Q: What does HSE06 give for InGaS2Se (space group Cm) (+2.25% biaxial strain in the (001) plane)?
A: The theoretical energy band gap is 1.36 eV.

Task: estimate the MGGAC result for Mg₂PN₃ (space group Cmc2₁, no. 36) (-1% biaxial strain in the (100) plane).
Answer: theoretical min. direct gap 5.389 eV

Q: What does PBEsol give for LaCuSb (space group P6₃/mmc, no. 194)?
A: The enthalpy of formation is -0.80 eV/atom.

Task: estimate the r²SCAN result for ordered Cs₁.₅Rb₀.₅PdTe₁.₅Se₀.₅ (space group P1, no. 1).
Answer: hole conductivity effective mass (directional harmonic mean) 1.157 m_0, highest Γ-point phonon frequency of the simulation cell 198.5 cm⁻¹ and mixing enthalpy with respect to C2 Cs₃RbPd₂Te₄ and C2 Cs₃RbPd₂Se₄ 8.163 meV atom⁻¹

Task: estimate the MS-B86bl result for Nb₇Mo (space group P4/mmm, no. 123).
Answer: theoretical energy band gap 0.00 eV

Task: estimate the PBEsol result for ordered Zn₂SnTe₀.₅Se₂.₅ (space group C2/m, no. 12).
Answer: θD from elastic constants 257.1 K

Task: estimate the TM result for Si₃N (space group P6₃22, no. 182).
Answer: V/N 11.9 Å3/atom

Q: What does SevenNet-l3i5 (machine-learned potential) give for LaY₂Cu (space group P4mm, no. 99)?
A: The second-order elastic constant C44 is 13.02 GPa, the Poisson's ratio from the Hill-averaged bulk and shear moduli is 0.351, the polycrystalline P-wave velocity is 3.368 km s⁻¹, the polycrystalline shear wave velocity is 1.615 km s⁻¹ and the θD from elastic constants is 176.4 K.

Task: estimate the r²SCAN result for Ge (space group Pbam).
Answer: theoretical energy band gap 0.57 eV

Task: estimate the WC result for LiAl₂BiO₆ (space group R3, no. 146).
Answer: effective mass of electrons 0.31 m_0

Q: What does PET-MAD-S 1.6+D3(BJ) (machine-learned potential) give for Ra₃CaO₄ (space group Cmmm, no. 65) (remark: without LO-TO splitting)?
A: The highest phonon wavenumber at q = 0 (without LO–TO splitting) is 381 cm⁻¹.

Q: What does HSE06 give for lithium peroxide (LiO) (space group P4₂/mnm, no. 136)?
A: The lowest zone-center optical phonon frequency (negative if imaginary) is 136.2 cm⁻¹.

Task: estimate the HSE12s result for CaCo₂O₆ (space group P3̄1m, no. 162) (+2.25% uniaxial strain along [11-20], other dimensions held).
Answer: magnetic moment 0.44 μB per atom

Q: What does HSE06 give for Ag₃AuInSn (space group P3m1, no. 156)?
A: The near-Fermi-level density of states (DOS, window half-width ≈ 0.2 eV) is 0.273 states/eV per atom.

Q: What does PBEsol give for Sr2TeCl2 (space group P-3m1)?
A: The n_avg (long-wavelength limit, mean over directions) is 2.048 and the birefringence Δn (ne − no) is -0.098.

Task: estimate the r²SCAN result for Au₃Ag₂ (space group C2/m, no. 12).
Answer: V/N 17.4 Å3/atom

Task: estimate the r²SCAN result for Ti₂W₃ (space group R3̄m, no. 166) (+3% biaxial strain in the (0001) plane).
Answer: lattice parameter a 4.619 Å, cell length c 13.31 Å, crystal density 13.11 g/cm³, nearest-neighbor distance averaged over all atoms 2.632 Å, distance from tungsten to the closest atom in its first coordination shell 2.570 Å and maximum first-shell bond length around tungsten 2.825 Å

Q: What does PET-OMat-S (machine-learned potential) give for ScHfMo₄ (space group F4̄3m, no. 216) (at 2.5 GPa)?
A: The V/N is 17.9 Å3/atom.

Task: estimate the PBEsol+DMFT result for WRu (space group Pmma, no. 51).
Answer: largest screened d-shell local moment in the paramagnetic phase 0.071 μB, maximum equal-time d-shell moment 1.521 μB and quasiparticle mass enhancement 1.072

Q: What does HSE06 give for CsRbLiRhBr₆ (space group P3m1, no. 156)?
A: The V/N is 32.3 Å3/atom.

Task: estimate the PBEsol result for Rh3Al (space group I4/mmm).
Answer: phonon resistivity ρph perpendicular to c at room temperature 32.95 micro-ohm cm, 300 K lattice-scattering resistivity along c 45.45 micro-ohm cm, e-ph coupling constant 0.393 and mean free path of electrons at room temperature 5.389 nm

Q: What does HSEsol+SOC give for CsKO₂Cl (space group Cm, no. 8)?
A: The theoretical energy band gap is 0.00 eV.

Task: estimate the HSE06 result for ordered ZnS₀.₂₅Se₀.₇₅ (space group P3m1, no. 156) (at 3 GPa).
Answer: theoretical energy band gap 2.63 eV

Task: estimate the PBEsol result for TiIr (space group Cmmm) (remark: without LO-TO splitting).
Answer: highest phonon wavenumber at q = 0 (without LO–TO splitting) 305 cm⁻¹

Q: What does HSE06+BSE give for CsKMgSe2 (space group I-4m2)?
A: The median energy of optical transitions is 4.644 eV.

Task: estimate the PBEsol result for K3NaCu2As2 (space group Pm).
Answer: effective mass of electrons 0.31 m_0

Q: What does PET-MAD-S 1.6 (machine-learned potential) give for Pb2Cd2S3Se (space group R-3m) (+3.6% shear strain between [1-100] and [0001])?
A: The ΔE vs. the undeformed cell is 3.307 meV atom⁻¹ and the tangential stress is 1.215 GPa.

Task: estimate the HSE06 result for Pt3Pd3Ag3AlIn2 (space group Cmm2).
Answer: theoretical energy band gap 0.00 eV

Task: estimate the LAK result for LiMgP (space group P6₃mc, no. 186).
Answer: theoretical min. direct gap 3.270 eV

Experiment gives Be3N2 (Ia-3) a band gap of 3.8 eV (film, ellipsometry).
Task: estimate the HSE06 result for hexagonal beryllium nitride (+2.4% biaxial strain in the (0001) plane).
Answer: theoretical energy band gap 4.74 eV

Task: estimate the PBEsol result for GaSi5 (space group P-3m1).
Answer: enthalpy of formation 0.36 eV/atom

Q: What does HISS give for Mo2Pb3Sb (space group Fmm2)?
A: The near-Fermi-level density of states (DOS, window half-width ≈ 0.2 eV) is 0.318 states/eV per atom.